{"compound": "C14H10N2OS", "space_group": "Pc", "method": "HSE06 hybrid DFT", "theoretical minimum direct band gap [eV]": 2.66, "theoretical electronic band gap E_g with SOC included [eV]": 2.65}
{"compound": "CaAg2RhF8", "space_group": "P2/m", "method": "HSE06 hybrid DFT", "theoretical minimum direct band gap [eV]": 0.25}
{"compound": "ordered W0.25Mo0.75S2", "space_group": "P-6m2", "method": "GW (G0W0@r2SCAN)", "theoretical minimum direct band gap [eV]": 2.00, "quasiparticle renormalization factor Z at the VBM": 0.75, "quasiparticle renormalization factor Z at the CBM": 0.74, "theoretical electronic band gap E_g with SOC included [eV]": 1.41, "theoretical direct band gap with SOC [eV]": 1.77}
{"compound": "Sc3CrS6", "space_group": "R-3", "method": "HSE06 hybrid DFT", "theoretical minimum direct band gap [eV]": 1.96}
{"compound": "LaAg3Se3", "space_group": "R-3", "method": "HSE06 hybrid DFT", "theoretical minimum direct band gap [eV]": 1.83, "theoretical electronic band gap E_g with SOC included [eV]": 1.74}
{"compound": "LiI", "space_group": "P63/mmc", "method": "HSE06 hybrid DFT", "theoretical minimum direct band gap [eV]": 5.39, "theoretical electronic band gap E_g with SOC included [eV]": 5.01, "theoretical direct band gap with SOC [eV]": 5.01, "measured": "LiI (Fm-3m): optical gap = 5.94 eV (lowest exciton peak), band gap = 6.4 eV"}
{"compound": "SrMnF6", "space_group": "R-3", "method": "HSE06 hybrid DFT", "theoretical minimum direct band gap [eV]": 5.60}
{"compound": "wurtzite-stannite Cu2HgSiSe4", "method": "HSE06 hybrid DFT", "theoretical minimum direct band gap [eV]": 1.05, "theoretical electronic band gap E_g with SOC included [eV]": 0.99, "theoretical direct band gap with SOC [eV]": 0.99}
{"compound": "C13H15NO5S", "space_group": "P-1", "method": "HSE06 hybrid DFT", "theoretical minimum direct band gap [eV]": 3.50, "theoretical electronic band gap E_g with SOC included [eV]": 3.50}
{"compound": "C12H20N12Na2NiO18", "space_group": "P-1", "method": "HSE06 hybrid DFT", "theoretical minimum direct band gap [eV]": 4.82, "theoretical electronic band gap E_g with SOC included [eV]": 4.79}
{"compound": "RbCuMn2Cl8", "space_group": "P-3", "method": "r2SCAN+U+rVV10", "theoretical minimum direct band gap [eV]": 0.34}
{"compound": "LaAl(PO4)2", "space_group": "P-3", "method": "HSE06 hybrid DFT", "theoretical minimum direct band gap [eV]": 7.46, "theoretical electronic band gap E_g with SOC included [eV]": 7.36}